{"formula": "In2GaN3", "sg": "P-3m1", "case": "in the unit cell of Sc2GaN3", "xc": "PBEsol0", "theoretical lowest direct band-gap energy E_dir [eV]": 3.072}
{"formula": "anticotunnite Li2O", "case": "+1% [010] uniaxial strain, lateral dimensions fixed", "xc": "WC", "theoretical lowest direct band-gap energy E_dir [eV]": 5.591}
{"formula": "Cs4LiI5", "sg": "R-3m", "xc": "EV93", "theoretical lowest direct band-gap energy E_dir [eV]": 4.245}
{"formula": "BaMgBiF", "sg": "P4/nmm", "case": "-1% biaxial strain in the (001) plane", "xc": "DFT-HSE06", "theoretical lowest direct band-gap energy E_dir [eV]": 1.532, "experimental value": "unstrained BaMgBiF (LaOAgS-type (1111) tetragonal, P4/nmm): band gap 0.9 eV (powder, diffuse reflectance)"}
{"formula": "Y2Sc2AlN5", "sg": "R3m", "xc": "evGW0@r2SCAN", "theoretical lowest direct band-gap energy E_dir [eV]": 1.821}
{"formula": "In3Ga2P2Sb3", "sg": "C2", "case": "+1.6% biaxial strain in the (010) plane, other dimensions held", "xc": "DFT-r2SCAN", "theoretical lowest direct band-gap energy E_dir [eV]": 0.329}
{"formula": "Cu2SiSeTe2", "sg": "Cmc2_1", "xc": "DFT-HSE06", "theoretical lowest direct band-gap energy E_dir [eV]": 1.215}
{"formula": "α-GeTe", "case": "+1.5% shear, axes [0001] and [1-100]", "xc": "DFT-PBEsol", "theoretical lowest direct band-gap energy E_dir [eV]": 0.524}
{"formula": "CsClF6", "sg": "R-3m", "case": "+2% [11-20] uniaxial strain, lateral dimensions fixed", "xc": "DFT-HSE06", "theoretical lowest direct band-gap energy E_dir [eV]": 4.751}
{"formula": "Ag2PbBr4", "sg": "C2/m", "xc": "DFT-PBEsol", "theoretical lowest direct band-gap energy E_dir [eV]": 2.425}
{"formula": "KIrS2", "sg": "R-3m", "xc": "DFT-r2SCAN", "theoretical lowest direct band-gap energy E_dir [eV]": 1.664}
{"formula": "MgZnS2", "sg": "P3m1", "xc": "DFT-HSE06", "theoretical lowest direct band-gap energy E_dir [eV]": 3.666}
{"formula": "Hf3PbO8", "sg": "Immm", "case": "-1% equibiaxial strain in (001)", "xc": "DFT-HSE06", "theoretical lowest direct band-gap energy E_dir [eV]": 3.146}
{"formula": "AlSBr", "sg": "Pmn2_1", "case": "in the unit cell of GaSBr", "xc": "HSE06+D3", "theoretical lowest direct band-gap energy E_dir [eV]": 3.884}
{"formula": "ZnHgSn2O6", "sg": "R3", "case": "on the lattice of ZnHgPb2O6", "xc": "QSGW", "theoretical lowest direct band-gap energy E_dir [eV]": 2.001}
{"formula": "HfZr2GeC4", "sg": "P3m1", "case": "in the unit cell of HfZr2SiC4", "xc": "Hartree-Fock", "theoretical lowest direct band-gap energy E_dir [eV]": 7.416}
{"formula": "Sc7InN8", "sg": "P4/mmm", "xc": "DFT-HSE06", "theoretical lowest direct band-gap energy E_dir [eV]": 1.058}
{"formula": "AlGa2P2Sb", "sg": "Cm", "case": "+2% equibiaxial strain in (100)", "xc": "DFT-PBEsol", "theoretical lowest direct band-gap energy E_dir [eV]": 0.842}
{"formula": "InGaAl2N4", "sg": "R3m", "xc": "HSE12s", "theoretical lowest direct band-gap energy E_dir [eV]": 2.337}
{"formula": "GaAl2As3", "sg": "I-4m2", "case": "-1.2% equibiaxial strain in (110)", "xc": "DFT-PBEsol", "theoretical lowest direct band-gap energy E_dir [eV]": 1.199}
{"formula": "TlRbBi2S4", "sg": "C2", "xc": "DSH", "theoretical lowest direct band-gap energy E_dir [eV]": 2.037}
{"formula": "InGa3NP2As", "sg": "Pmm2", "case": "+3% biaxial (001) strain at constant perpendicular cell length", "xc": "CAM-B3LYP", "theoretical lowest direct band-gap energy E_dir [eV]": 2.988}
{"formula": "CsKRb2Mg4P4", "sg": "I4mm", "case": "+2% equibiaxial strain in (100)", "xc": "evGW@r2SCAN", "theoretical lowest direct band-gap energy E_dir [eV]": 2.739}
{"formula": "orthorhombic Cu2ZnSiS4", "xc": "TM", "theoretical lowest direct band-gap energy E_dir [eV]": 1.505, "experimental value": "smallest direct gap 3.32 eV (wurtz-stannite, 300 K)"}